1. Hf3N4 (C2/m): PET-MAD-S 1.6 (machine-learned potential) volume per atom 13.0 Å3/atom [observed: Hf3N4 (I-43d): volume = 10.75 Å³/atom (diffraction)]
2. FeCuAl (P4/nmm): PET-OMat-S (machine-learned potential) volume per atom 12.3 Å3/atom
3. MgHgZn6S4Se4 (Fmm2): HSE06 volume per atom 22.6 Å3/atom
4. NiSn2 (Pnma): r2SCAN volume per atom 20.1 Å3/atom
5. La8PdSn2 (C2/m): PBEsol volume per atom 30.3 Å3/atom
6. ordered SrZn2Sn0.5Si1.5 (P-4m2): r2SCAN volume per atom 20.4 Å3/atom
7. LaSbP2 (Cm): PBEsol volume per atom 23.5 Å3/atom
8. tetragonal YNbO4 (I41/a): PBEsol volume per atom 12.1 Å3/atom [observed: YNbO4 (C2/c): volume = 12.22 Å³/atom (diffraction)]
9. Sn2GeS2Se4 (C2/m): PET-OMat-S+D3(BJ) (machine-learned potential) volume per atom 23.5 Å3/atom
10. ZrPt2Se5Te (Cm): HSE06+D3 volume per atom 24.3 Å3/atom
11. Hf2Sn (Cmcm): PET-OMAD-S (machine-learned potential) volume per atom 20.9 Å3/atom
12. K2CeCuAgS4 (Cm): PBEsol volume per atom 22.7 Å3/atom
13. Ag2SiTe3 (Cmc21): HSE06 volume per atom 30.6 Å3/atom
14. V2RhC (P63/mmc): PBEsol volume per atom 11.2 Å3/atom
15. LaPdAg2In4 (R-3m): PBEsol volume per atom 21.7 Å3/atom
16. Co5NiAl6 (P2/m): r2SCAN volume per atom 11.3 Å3/atom
17. Ca2HfPbO6 (P21/c): MACE-MPA-0 (machine-learned potential) volume per atom 13.5 Å3/atom
18. Fe4Pd3Ni (C2/m): PBEsol volume per atom 12.7 Å3/atom
19. TiV5CrMo (Immm): r2SCAN volume per atom 13.7 Å3/atom
20. CsRbNa2S2 (P4mm): MACE-MPA-0 (machine-learned potential) volume per atom 30.1 Å3/atom
21. α-Ta2C (P-3m1): r2SCAN volume per atom 13.8 Å3/atom [observed: volume = 13.77 Å³/atom (293 K, diffraction)]
22. ordered Fr2MgSe1.5S0.5 (Cm): MS-PBEl volume per atom 39.9 Å3/atom
23. CrRu2Zn (P4/mmm): PBEsol volume per atom 12.8 Å3/atom
24. FeCo4Ni2Pd (Pm): EAM (force field) volume per atom 11.7 Å3/atom